Crystal, Space group, Case, Theory, Remark, Result, measured
MnFe2Pt4Ni5, P4mm, under uniaxial strain of -1.5% in the [001] direction, PET-OMat-S (machine-learned potential), -, V/N 12.7 A^3/atom, -
SnS2 (stannic sulfide), -, "2D sheet, biaxial in-plane strain ε = +4%", TPSS, -, E_vac − E_CBM 5.36 eV, -
Nb2CN, Pmmn, -, DFT-PBEsol, -, maximum first-shell bond length around niobium 2.254 Å, -
BaTe2 (barium ditelluride), I4/mcm, -, PBE0, -, calculated smallest direct gap 2.494 eV, -
Na2MgGeO4, Pmm2, -, DFT-PBEsol, doubtful, reciprocal of the direction-averaged inverse hole effective mass 0.887 m_0, -
P2Se5 (diphosphorus pentaselenide), Fdd2, -, optB88-vdW, -, V/N 28.9 A^3/atom, "P2Se5 (P21/c): volume = 26.97 Å³/atom (295 K, diffraction)"
WSSe, P-6m2, (0001) in-plane biaxial strain of +4.5%, GFN1-xTB (tight binding), -, V/N 19.3 A^3/atom, -
NaCl-type zirconium monosulfide, -, -, HSEsol, -, calculated bandgap energy 0.00 eV, "band gap = 0 eV (NaCl type, a metal, no gap)"
TaNb2TiCo8, P3m1, "+1.5% uniaxial strain along [0001], other dimensions held", DFT-PBE, -, mean distance to the closest neighbouring atom 2.498 Å; minimum distance from Ti to its nearest neighbors 2.785 Å; maximum first-shell bond length around titanium 2.913 Å, -
TiSnS4, P-3m1, (0001) in-plane biaxial strain of -2.4%, PBE+D3(BJ), -, lattice parameter a 3.446 Å; lattice parameter c 11.52 Å; calculated density 4.133 g/cm³; mean distance to the closest neighbouring atom 2.477 Å; minimum distance from S to its nearest neighbors 2.429 Å; maximum first-shell bond length around sulfur 2.525 Å, -
KLaHf2O6, Amm2, -, DFT-r2SCAN, -, V/N 13.9 A^3/atom, -
AuBi2, Fm-3m, -, PBE+D3(BJ), -, density of states N(E) averaged over approximately E_F ± 0.2 eV 0.262 states/eV per atom; mean Fermi velocity ⟨v_F⟩ 12.91 10⁵ m/s, -
MnFeNi2, Pmmm, under uniaxial strain of -1.2% in the [001] direction, MEAM (force field), -, energy difference ΔE with respect to the unstrained lattice 1.043 meV atom⁻¹; uniaxial normal stress (compression negative) -2.444 GPa, -
CdCO, I212121, -, DFT-PBE, -, V/N 17.8 A^3/atom, -
TiReS3Se, P3m1, -, SCAN, -, calculated bandgap energy 0.00 eV, -
Nb2S3Se, P3m1, +1% biaxial strain in the (0001) plane, PBE+D3(BJ), -, V/N 19.6 A^3/atom, -